Calculated properties

Formula & Space group & Case & Method & Remark & Highest zone-center phonon frequency [cm⁻¹] & lab value \\
\hline
B2 RhAl & - & +2% [110] uniaxial strain & r2SCAN & without LO-TO splitting & 301 & - \\
Cd$_{3}$Mn$_{3}$S$_{2}$Se$_{4}$ & P$\bar{3}$m1, #164 & - & PBEsol & not the ground state; without LO-TO splitting & 253 & - \\
HfZrTiSe$_{6}$ & P312, #149 & at a pressure of 2 GPa & r2SCAN+D3(BJ) & without LO-TO splitting & 269 & - \\
Nb2TaMo2 & I4/mmm & - & PBEsol & without LO-TO splitting & 247 & - \\
Rb2K3AuO2Te & Pmm2 & on the lattice of Rb2K3AgO2Te & r2SCAN & without LO-TO splitting & 583 & - \\
ferroelectric LiNbO3 & R3c & -0.5% biaxial strain in the (0001) plane & r2SCAN & without LO-TO splitting & 891 & unstrained LiNbO3 (R-3): highest zone-centre phonon 738 cm⁻¹ (powder, Raman scattering) \\
MgCd$_{2}$S$_{3}$ & P3m1, #156 & - & PBEsol & without LO-TO splitting & 367 & - \\
CoSbS$_{4}$ & C2/m, #12 & - & rVV10 & without LO-TO splitting & 346 & - \\
Sr$_{2}$CaSbBr$_{2}$Cl & P4/mmm, #123 & - & HISS & without LO-TO splitting & 198 & - \\
Zr2N2Te & P63/mmc & +2% biaxial strain in the (0001) plane & PET-MAD-S 1.6 (machine-learned potential) & without LO-TO splitting & 635 & - \\
marcasite FeTe$_{2}$ & - & - & PBEsol & without LO-TO splitting & 278 & - \\
GaSb & - & sheared by +2.4% between the [001] and [110] axes & r2SCAN & without LO-TO splitting & 226 & unstrained GaSb (zinc blende, F-43m): highest zone-centre phonon 225.6 cm⁻¹ (Raman scattering) \\
MnVF$_{6}$ & R$\bar{3}$, #148 & - & r2SCAN & doubtful: the run may have ended in a false, metastable or unconverged electronic or spin state; without LO-TO splitting & 547 & - \\
Ag$_{2}$GaBS$_{4}$ & I$\bar{4}$, #82 & - & LDA & without LO-TO splitting & 625 & - \\
TiZrNi & I4mm & - & SevenNet-0 (machine-learned potential) & without LO-TO splitting & 204 & - \\
Nb$_{2}$VMn$_{3}$ & P4/mmm, #123 & - & MACE-MPA-0 (machine-learned potential) & without LO-TO splitting & 279 & - \\
ZrIr$_{2}$Zn & P4/mmm, #123 & biaxial ε$_{∥}$ = -1.5%, (110) plane & PBEsol & without LO-TO splitting & 239 & - \\
MgZr$_{2}$Ta & Cmmm, #65 & - & PET-MAD-S 1.6 (machine-learned potential) & without LO-TO splitting & 220 & - \\
La$_{3}$Ni$_{2}$Au & P4/mmm, #123 & using the Y$_{3}$Ni$_{2}$Au cell parameters & MACE-MPA-0 (machine-learned potential) & without LO-TO splitting & 127 & - \\
Zr$_{4}$NiSi & I422, #97 & - & MACE-MPA-0 (machine-learned potential) & without LO-TO splitting & 212 & - \\
Y$_{2}$SSe$_{2}$ & R$\bar{3}$m, #166 & - & PET-OMAD-S+D3(BJ) (machine-learned potential) & without LO-TO splitting & 285 & - \\
MgCuIn & F-43m & - & LDA & without LO-TO splitting & 231 & - \\
L12 AlCu$_{3}$ & - & - & r2SCAN & without LO-TO splitting & 304 & - \\
Rb$_{3}$MoO$_{3}$F$_{3}$ & R3, #146 & - & CHGNet 0.3.0+D3(BJ) (machine-learned potential) & without LO-TO splitting & 888 & - \\
Nb$_{4}$W & R$\bar{3}$m, #166 & - & HSE06 & without LO-TO splitting & 223 & - \\
Ba$_{4}$Mg$_{2}$CuAuSn$_{4}$ & Imm2, #44 & - & PBEsol & without LO-TO splitting & 271 & - \\
PtAg$_{2}$Cu$_{3}$ & P2/m, #10 & - & EAM (force field) & without LO-TO splitting & 238 & - \\
Pd$_{2}$AuSn & Fm$\bar{3}$m, #225 & - & PBEsol & without LO-TO splitting & 162 & - \\
LuWN$_{3}$ & P2$_{1}$/m, #11 & - & r2SCAN & without LO-TO splitting & 964 & - \\
Pd2AgSn2 & P3m1 & - & PET-OMat-S (machine-learned potential) & without LO-TO splitting & 188 & - \\
Mg$_{4}$IrCuIn$_{2}$ & P$\bar{6}$m2, #187 & - & MACE-MPA-0 (machine-learned potential) & without LO-TO splitting & 287 & - \\
TaGe & I4$_{1}$md, #109 & - & HISS & without LO-TO splitting & 268 & - \\